Simulation summary

## CsFeO2 [C2/c]
r2SCAN+U results
formation energy: -1.65 eV/atom

## BaSO4 [I-4]
DFT (r2SCAN) results
volume: 14.4 Å³/atom
lab value: BaSO4 (Pnma): volume = 14.44 Å³/atom (293 K, diffraction)

## C4H2O2N4Se9 [C2]
G0W0 with the Bethe-Salpeter equation (from r2SCAN) results
energy of the lowest direct exciton by G0W0 and the Bethe-Salpeter equation: 2.71 eV
calculated binding energy of the exciton that the optical gap counts: 0.40 eV
binding energy of the lowest singlet exciton on G0W0's levels: 0.40 eV

## CuFe2Hf5 [Cm]
DFT (r2SCAN) results
volume: 17.8 Å³/atom

## MoGa2Si [P1]
DFT (r2SCAN) results
net magnetic moment: 0.00 μB/atom

## FePtSi(210) [Pnma]
DFT (r2SCAN) results
work function: 4.90 eV

## Zn2HfO4 [Pnnm]
DFT (r2SCAN) results
volume: 11.9 Å³/atom

## Cr2Si [Pmmn]
r2SCAN+rVV10 results
largest atomic moment: 1.99 μB
magnetisation: 0.00 T
size of the spin polarisation at Fermi level: 0.00 %